First-principles data

| crystal | space group | lab value | theory | remark | result |
|---|---|---|---|---|---|
| rock-salt NiO | - | ordered moment = 2 μB (rock salt, for Ni) | r2SCAN+rVV10 | - | maximum local magnetic moment 1.57 Bohr magnetons; magnetic polarization J 0.00 T; ferromagnetic stabilization energy relative to the lowest competing magnetic order -173 meV per magnetic atom |
| LiMn5O6 | No. 157 | - | r2SCAN+U | the magnetic order is undecided | maximum local magnetic moment 3.89 Bohr magnetons; magnetic polarization J 0.37 T; abs(P(EF)) 9 %; ferromagnetic stabilization energy relative to the lowest competing magnetic order -38 meV per magnetic atom |
| tetragonal Mn3Ge | - | ordered moment = 3.4 μB (D0_22, for Mn, 298 K, composition Mn3.4Ge, site I), saturation magnetisation = 0.09 T (D0_22, 298 K) | DFT (r2SCAN) | - | maximum local magnetic moment 3.60 Bohr magnetons; magnetic polarization J 0.27 T; abs(P(EF)) 57 %; ferromagnetic stabilization energy relative to the lowest competing magnetic order -153 meV per magnetic atom |
| MnPd2 | No. 62 | ordered moment = 4 μB (orthorhombic, powder, for Mn, sample with 32 at% Mn, neutron diffraction) | DFT (PBE) | - | maximum local magnetic moment 3.89 Bohr magnetons; magnetic polarization J 0.00 T; abs(P(EF)) 0.0 %; ferromagnetic stabilization energy relative to the lowest competing magnetic order -121 meV per magnetic atom |
| K2CoO3 | No. 63 | - | r2SCAN+rVV10 | - | maximum local magnetic moment 2.75 Bohr magnetons; magnetic polarization J 0.00 T; ferromagnetic stabilization energy relative to the lowest competing magnetic order -390.2 meV per magnetic atom |
| Y2FeAlO6 | P21/c | - | r2SCAN+U | - | maximum local magnetic moment 4.00 Bohr magnetons; magnetic polarization J 0.00 T; ferromagnetic stabilization energy relative to the lowest competing magnetic order -7.3 meV per magnetic atom |
| Fe3CoB2 | No. 42 | - | DFT (PBE) | - | maximum local magnetic moment 1.93 Bohr magnetons; magnetic polarization J 1.40 T; abs(P(EF)) 17 %; ferromagnetic stabilization energy relative to the lowest competing magnetic order 86 meV per magnetic atom |
| perovskite EuTiO3 | No. 221 | EuTiO3 (perovskite, slightly tetragonal at low temperature, I4/mcm): saturation moment per atom = 1.346 μB (powder, SQUID magnetometry) | DFT (PBE) | - | maximum local magnetic moment 6.63 Bohr magnetons; magnetic polarization J 0.00 T; abs(P(EF)) 0.0 %; ferromagnetic stabilization energy relative to the lowest competing magnetic order -5.2 meV per magnetic atom |